Compound & Symmetry & Case & Functional & Remark & Result & measured \\
\hline
orthorhombic TiW & Cmmm & - & PBE & - & crystallographic density D$_x$ 11.90 g/cm³; average nearest-neighbor distance ⟨d$_{NN}$⟩ 2.749 angstrom; lattice parameter along the a axis 3.172 angstrom; cell parameter along the b axis 4.539 angstrom; c 4.491 angstrom; shortest distance between tungsten and a neighbouring atom 2.749 angstrom & - \\
tetragonal MnFePd$_6$ & P4/mmm & - & PBE & - & crystallographic density D$_x$ 10.46 g/cm³; average nearest-neighbor distance ⟨d$_{NN}$⟩ 2.743 angstrom; lattice parameter along the a axis 3.907 angstrom; c 7.788 angstrom; mean bond length between the Pd site and its 12 nearest neighbours 2.760 angstrom & - \\
B2 ScAl & Pm$\bar{3}$m & under biaxial strain of -0.5% in the (001) plane & PBEsol & - & crystallographic density D$_x$ 3.201 g/cm³; average nearest-neighbor distance ⟨d$_{NN}$⟩ 2.894 angstrom; shortest Sc nearest-neighbour distance 2.894 angstrom; maximum distance from Sc to its first-shell neighbors 2.894 angstrom; (001) out-of-plane strain 0.773 % & - \\
MnI2 & P4/mmm & - & PBE+D3(BJ) & not the ground state & crystallographic density D$_x$ 4.050 g/cm³; average nearest-neighbor distance ⟨d$_{NN}$⟩ 2.727 angstrom; lattice parameter along the a axis 5.455 angstrom; mean bond length between the Mn site and its 4 nearest neighbours 2.727 angstrom & MnI2 (hexagonal, P-3m1): density 5.04 g/cm³ (298 K) \\
211 MAX phase Nb$_2$CAl & - & - & r2SCAN & - & crystallographic density D$_x$ 6.427 g/cm³; average nearest-neighbor distance ⟨d$_{NN}$⟩ 2.354 angstrom; lattice parameter along the a axis 3.102 angstrom; c 13.94 angstrom; mean bond length between the Al site and its 12 nearest neighbours 2.983 angstrom & density 6.34 g/cm³ (polycrystal), a = 3.107, c = 13.888 Å (X-ray diffraction) \\
Te & Pm-3m & +2% biaxial strain in the (001) plane & LDA & - & crystallographic density D$_x$ 6.645 g/cm³; average nearest-neighbor distance ⟨d$_{NN}$⟩ 3.109 angstrom; shortest Te nearest-neighbour distance 3.109 angstrom; maximum distance from Te to its first-shell neighbors 3.203 angstrom; (001) out-of-plane strain -1.000 % & unstrained Te (hexagonal-rhombohedral, metallic, P3121): density 6.24 g/cm³ \\
orthorhombic VOS & Pmn2$_1$ & - & PBEsol & - & crystallographic density D$_x$ 4.148 g/cm³; average nearest-neighbor distance ⟨d$_{NN}$⟩ 1.978 angstrom; lattice parameter along the a axis 2.964 angstrom; cell parameter along the b axis 5.381 angstrom; c 4.970 angstrom; mean bond length between the S site and its 2 nearest neighbours 2.251 angstrom & - \\
YInN2 & R-3m & - & r2SCAN & - & crystallographic density D$_x$ 7.069 g/cm³; average nearest-neighbor distance ⟨d$_{NN}$⟩ 2.385 angstrom & - \\
monoclinic AuCo$_4$Al$_5$ & Cm & - & PBEsol & - & crystallographic density D$_x$ 7.112 g/cm³; average nearest-neighbor distance ⟨d$_{NN}$⟩ 2.407 angstrom; lattice parameter along the a axis 11.85 angstrom; cell parameter along the b axis 3.983 angstrom; c 6.688 angstrom; cell angle beta (conventional cell) 122.9 ° & - \\
trigonal BaSrMg$_4$P$_4$ & P$\bar{3}$m1 & - & PBE & - & crystallographic density D$_x$ 3.037 g/cm³; average nearest-neighbor distance ⟨d$_{NN}$⟩ 2.745 angstrom; lattice parameter along the a axis 4.349 angstrom; c 14.89 angstrom; mean bond length between the P site and its 4 nearest neighbours 2.630 angstrom & - \\
cubic Hf$_5$SiN$_8$ & F$\bar{4}$3m & - & PBEsol & - & crystallographic density D$_x$ 10.07 g/cm³; average nearest-neighbor distance ⟨d$_{NN}$⟩ 1.995 angstrom; lattice parameter along the a axis 8.800 angstrom; mean first-shell distance ⟨R⟩ for the Hf site 2.159 angstrom & - \\
tetragonal HfTaC$_2$ & P4/mmm & - & PBEsol & - & crystallographic density D$_x$ 13.83 g/cm³; average nearest-neighbor distance ⟨d$_{NN}$⟩ 2.255 angstrom; lattice parameter along the a axis 3.196 angstrom; c 4.510 angstrom; mean bond length between the Hf site and its 6 nearest neighbours 2.258 angstrom & Ta0.5Hf0.5C (alloy, rock salt, Fm-3m): density 13.6 g/cm³ (X-ray diffraction) \\
CaMg2AsBi & P3m1 & - & PBEsol & - & crystallographic density D$_x$ 4.742 g/cm³; average nearest-neighbor distance ⟨d$_{NN}$⟩ 2.816 angstrom; lattice parameter along the a axis 4.534 angstrom; c 7.329 angstrom; mean bond length between the As site and its 7 nearest neighbours 2.891 angstrom & - \\
tetragonal MnFe$_4$Co$_2$Ni$_3$ & P4mm & - & PBE & - & crystallographic density D$_x$ 8.542 g/cm³; average nearest-neighbor distance ⟨d$_{NN}$⟩ 2.482 angstrom; lattice parameter along the a axis 2.498 angstrom; c 17.82 angstrom; mean bond length between the Co site and its 12 nearest neighbours 2.494 angstrom & - \\
rhombohedral CrNbCSi & R3m & - & PBEsol & - & crystallographic density D$_x$ 6.300 g/cm³; average nearest-neighbor distance ⟨d$_{NN}$⟩ 2.163 angstrom; lattice parameter along the a axis 2.969 angstrom; c 19.16 angstrom; mean bond length between the Cr site and its 3 nearest neighbours 1.944 angstrom & - \\
orthorhombic NbSi & Cmmm & - & PBEsol & - & crystallographic density D$_x$ 6.506 g/cm³; average nearest-neighbor distance ⟨d$_{NN}$⟩ 2.584 angstrom; lattice parameter along the a axis 3.518 angstrom; cell parameter along the b axis 4.638 angstrom; c 3.785 angstrom; mean bond length between the Nb site and its 12 nearest neighbours 2.829 angstrom & - \\
zinc-blende FeN & F-43m & -2.4% biaxial strain in the (001) plane & PBEsol & - & crystallographic density D$_x$ 6.395 g/cm³; average nearest-neighbor distance ⟨d$_{NN}$⟩ 1.807 angstrom; shortest Fe nearest-neighbour distance 1.807 angstrom; maximum distance from Fe to its first-shell neighbors 1.807 angstrom; (001) out-of-plane strain 3.740 % & - \\
ZnB2CGe & Pmn21 & - & PBEsol & - & crystallographic density D$_x$ 4.601 g/cm³; average nearest-neighbor distance ⟨d$_{NN}$⟩ 1.863 angstrom; lattice parameter along the a axis 2.802 angstrom; cell parameter along the b axis 9.646 angstrom; c 4.583 angstrom; mean bond length between the Zn site and its 9 nearest neighbours 2.407 angstrom & - \\
hexagonal gallium(II) sulfide & P6$_3$/mmc & starting from the NiAs-type structure & PBE+D3(BJ) & - & crystallographic density D$_x$ 4.744 g/cm³; average nearest-neighbor distance ⟨d$_{NN}$⟩ 2.618 angstrom; lattice parameter along the a axis 3.572 angstrom; c 6.449 angstrom; shortest distance between gallium and a neighbouring atom 2.618 angstrom & GaS (hexagonal, P63/mmc): density 3.75 g/cm³ \\
cubic lithium oxide & Pn$\bar{3}$m & - & LDA & - & crystallographic density D$_x$ 1.466 g/cm³; average nearest-neighbor distance ⟨d$_{NN}$⟩ 1.765 angstrom; lattice parameter along the a axis 4.075 angstrom; mean bond length between the Li site and its 2 nearest neighbours 1.765 angstrom & Li2O (Fm-3m): density 2.013 g/cm³ (given as specific gravity) \\
Sr2MgWO6 & Fm-3m & - & PBEsol & - & crystallographic density D$_x$ 6.456 g/cm³; average nearest-neighbor distance ⟨d$_{NN}$⟩ 2.105 angstrom; lattice parameter along the a axis 7.901 angstrom; mean bond length between the Mg site and its 6 nearest neighbours 2.032 angstrom & - \\
zinc-blende gallium nitride & F$\bar{4}$3m & - & PBEsol & - & crystallographic density D$_x$ 6.104 g/cm³; average nearest-neighbor distance ⟨d$_{NN}$⟩ 1.948 angstrom; lattice parameter along the a axis 4.500 angstrom; shortest distance between gallium and a neighbouring atom 1.948 angstrom & density 6.08 g/cm³ (zincblende), a = 4.52 Å (3C, 298 K) \\
orthorhombic SnSi$_3$O$_8$ & Cmmm & - & PBE & - & crystallographic density D$_x$ 5.027 g/cm³; average nearest-neighbor distance ⟨d$_{NN}$⟩ 1.821 angstrom; lattice parameter along the a axis 6.094 angstrom; cell parameter along the b axis 6.290 angstrom; c 5.704 angstrom; mean bond length between the Sn site and its 6 nearest neighbours 2.025 angstrom & - \\
monoclinic Si$_3$Ge$_7$C$_2$ & Cm & - & r2SCAN & - & crystallographic density D$_x$ 4.721 g/cm³; average nearest-neighbor distance ⟨d$_{NN}$⟩ 2.191 angstrom; lattice parameter along the a axis 13.63 angstrom; cell parameter along the b axis 3.678 angstrom; c 9.002 angstrom; cell angle beta (conventional cell) 106.0 ° & - \\
rhombohedral PtNi$_3$Ge$_4$ & R3 & - & PBEsol & - & crystallographic density D$_x$ 10.16 g/cm³; average nearest-neighbor distance ⟨d$_{NN}$⟩ 2.477 angstrom; lattice parameter along the a axis 6.904 angstrom; mean bond length between the Ge site and its 13 nearest neighbours 2.756 angstrom & - \\
rock-salt titanium carbide & - & - & PBE & - & crystallographic density D$_x$ 4.892 g/cm³; average nearest-neighbor distance ⟨d$_{NN}$⟩ 2.166 angstrom; lattice parameter along the a axis 4.332 angstrom; mean bond length between the Ti site and its 6 nearest neighbours 2.166 angstrom & density 4.93 g/cm³ (face-centred cubic, 298 K), a = 4.328 Å (face-centred cubic) \\
B1 cesium bromide & - & under biaxial strain of -1.5% in the (001) plane & PBE & - & crystallographic density D$_x$ 3.596 g/cm³; average nearest-neighbor distance ⟨d$_{NN}$⟩ 3.638 angstrom; shortest Cs nearest-neighbour distance 3.638 angstrom; maximum distance from Cs to its first-shell neighbors 3.712 angstrom; (001) out-of-plane strain 0.511 % & unstrained CsBr (Pm-3m): density 4.44 g/cm³ (Tl-activated scintillator) \\
trigonal TiMoS$_2$Se$_2$ & P3m1 & - & PBE+D3(BJ) & - & crystallographic density D$_x$ 5.340 g/cm³; average nearest-neighbor distance ⟨d$_{NN}$⟩ 2.452 angstrom; lattice parameter along the a axis 3.286 angstrom; c 12.17 angstrom; mean bond length between the Ti site and its 6 nearest neighbours 2.472 angstrom & - \\
tetragonal LaBiAl$_2$O$_6$ & P4$_2$/mcm & - & PBE & - & crystallographic density D$_x$ 7.461 g/cm³; average nearest-neighbor distance ⟨d$_{NN}$⟩ 2.037 angstrom; lattice parameter along the a axis 5.367 angstrom; c 7.692 angstrom & - \\
tetragonal LiRuSn$_4$ & I4/mcm & - & PBE & - & crystallographic density D$_x$ 7.605 g/cm³; average nearest-neighbor distance ⟨d$_{NN}$⟩ 2.824 angstrom; lattice parameter along the a axis 6.714 angstrom; c 11.29 angstrom; mean bond length between the Li site and its 10 nearest neighbours 2.936 angstrom & a = 6.626, c = 11.17 Å (diffraction) \\
orthorhombic InGaPSb & Pmm2 & - & PBEsol & - & crystallographic density D$_x$ 5.217 g/cm³; average nearest-neighbor distance ⟨d$_{NN}$⟩ 2.519 angstrom; lattice parameter along the a axis 4.185 angstrom; cell parameter along the b axis 4.250 angstrom; c 6.035 angstrom; mean bond length between the Sb site and its 4 nearest neighbours 2.689 angstrom & - \\
orthorhombic Nb$_2$WMoTe$_8$ & Pmm2 & - & rev-vdW-DF2 & - & crystallographic density D$_x$ 7.975 g/cm³; average nearest-neighbor distance ⟨d$_{NN}$⟩ 2.747 angstrom; lattice parameter along the a axis 3.609 angstrom; cell parameter along the b axis 13.75 angstrom; c 6.236 angstrom; mean bond length between the Te site and its 3 nearest neighbours 2.769 angstrom & - \\